Computed values

1. Zn$_5$Ag (P-62m, #189): MS2 mean density of states in a window of roughly ±0.4 eV centred on E$_F$ 0.180 states/eV per atom
2. ordered In$_{0.2}$Al$_{0.8}$Sb (Imm2, #44): HSE computed bandgap energy 1.64 eV
3. sodium hydrogen selenide (C2, #5): GGA-PBEsol (remark: without LO-TO splitting) maximum zone-center phonon frequency (no LO-TO splitting) 2281 cm-1
4. MgHg$_2$Se$_2$Te (Immm, #71): SevenNet-0 (machine-learned potential) minimum optical phonon frequency ω$_{min}$ at the Γ point (imaginary modes negative) -43.06 cm-1
5. CaPdAlSi2 (I-4m2): GGA-PBEsol mean density of states in a window of roughly ±0.2 eV centred on E$_F$ 0.218 states/eV per atom, G$_{VRH}$ 55.99 GPa, isotropic Young's modulus in the Voigt–Reuss–Hill (VRH) scheme 142.1 GPa, C$_{11}$ 165.8 GPa, C$_{12}$ 51.45 GPa, C$_{13}$ 71.23 GPa
6. rubidium bromide (P6$_3$/mmc, #194): GGA-PBEsol relative permittivity ε$_r$ (electronic contribution, averaged over directions) 2.596, long-wavelength refractive index n$_∞$ averaged over polarisation directions 1.611, refractive index difference n$_e$ − n$_o$ 0.036 [experiment: RbBr (Fm-3m): refractive index 1.553 (single crystal, at 589 nm, 298 K); RbBr (rock-salt, Fm-3m): electronic permittivity 2.33 (square of optical refractive index)]
7. LaTi2GaC (P4/mmm): PET-OMat-S (machine-learned potential) (remark: without LO-TO splitting) maximum zone-center phonon frequency (no LO-TO splitting) 516 cm-1
8. ordered Rb$_{0.25}$K$_{0.75}$IBr$_{0.5}$Cl$_{0.5}$ (P1, #1): GGA-PBEsol (remark: doubtful) hole effective mass m$_h$* harmonically averaged over directions 1.952 m_e
9. Cu$_4$ScMg (F-43m, #216): LDA mean density of states in a window of roughly ±0.4 eV centred on E$_F$ 0.513 states/eV per atom
10. Ca4B2O6BrCl (P3m1): GGA-PBEsol low-frequency dielectric constant 15.0
11. In$_2$RhLi (Fm-3m, #225): GGA-PBEsol minimum optical phonon frequency ω$_{min}$ at the Γ point (imaginary modes negative) 141.0 cm-1, average distance an electron travels between collisions at 300 K 11.60 nm
12. SiGe7 (P-4m2), at 2 GPa: GFN1-xTB (tight binding) (remark: without LO-TO splitting) maximum zone-center phonon frequency (no LO-TO splitting) 330 cm-1
13. SnTi$_2$MgSrO$_8$ (Cm, #8): HSE computed bandgap energy 4.59 eV
14. GaAs (P42/mnm): PET-OMat-S+D3(BJ) (machine-learned potential) average volume per atom 24.3 A^3/atom [experiment: GaAs (F-43m): volume 22.59 Å³/atom (diffraction)]
15. GaCdCuS$_3$ (Cm, #8), -3% biaxial strain in the (001) plane: r²SCAN average volume per atom 20.1 A^3/atom
16. MgFr$_2$H$_4$ (I4/mmm, #139): GGA-PBEsol electron effective mass 0.36 m_e
17. Zr4CdGa (I422), -1% uniaxial strain along [110]: HSE computed bandgap energy 0.00 eV
18. Zr4Si3Ge5 (Cm): r²SCAN computed bandgap energy 0.00 eV
19. wolframite-type scandium niobate, +1% biaxial strain in the (001) plane: r²SCAN energy relative to the unstrained structure 2.154 meV/atom, average in-plane stress (tensile positive) 2.928 GPa
20. LiAu$_3$ (P4/mmm, #123): r²SCAN mean density of states in a window of roughly ±0.2 eV centred on E$_F$ 0.252 states/eV per atom, ħω_p (directional average) 8.105 eV, ħω_p,ab 8.897 eV, unscreened plasma frequency along c 6.226 eV, ρ$_{0λ}$ averaged over transport directions 9.843 10⁻¹⁶ Ω m², in-plane ρ$_0$ × λ (⊥ c) 8.462 10⁻¹⁶ Ω m²
21. GaPd$_3$Mg$_2$ (P-3m1, #164): PET-OMat-S (machine-learned potential) average volume per atom 15.6 A^3/atom
22. Li8Al (I4/mmm), on the lattice of Ag8Al: r²SCAN mean nearest-neighbour (NN) spacing 2.815 angstrom, mean Li-site bond distance (CN = 12) 2.893 angstrom
23. Al$_2$GaN$_2$P (Cm, #8), +1.2% biaxial strain in the (100) plane: B3LYP computed bandgap energy 1.81 eV
24. Pt$_5$Hf (Cmmm, #65): r²SCAN minimum optical phonon frequency ω$_{min}$ at the Γ point (imaginary modes negative) 90.94 cm-1